formula  symmetry  system  theory  volume [Å3/atom]  experiment
Heusler TiRu<sub>2</sub>Al  -  -  PET-OMAD-S (machine-learned potential)  13.6  -
ZrN (zirconium nitride)  P-62m, No. 189  -  r²SCAN+rVV10  13.1  ZrN (Fm-3m): volume 11.99 Å³/atom (diffraction)
CoPt2Al4  R-3m  -  vdW-DF3-opt1  14.7  -
Gd1 H6 Rh1  R-3m, No. 166  -  PBEsol  8.0  -
Ag1 Cu1 Se4 Si1 Zn1  I-4, No. 82  biaxial ε<sub>∥</sub> = +0.5%, (100) plane  HSE06  23.0  -
Cs1 K1 O3 Sn2  C2, No. 5  -  PBEsol+D3  22.5  -
B4 C1 O4  I-4, No. 82  -  PBEsol  6.7  -
KLaSe2  R-3m  -  PBEsol  31.3  -
As1 Bi2 P1 Sc4  P2/m, No. 10  -  r²SCAN+SOC  23.0  -
S4 Sn1 W1  R3m, No. 160  -  rVV10  20.8  -
B2 La1 N2 Pt2 Y1  P4mm, No. 99  -  r²SCAN  13.8  -
Cs1 Rb1 Te1  F-43m, No. 216  -  LDA  50.4  -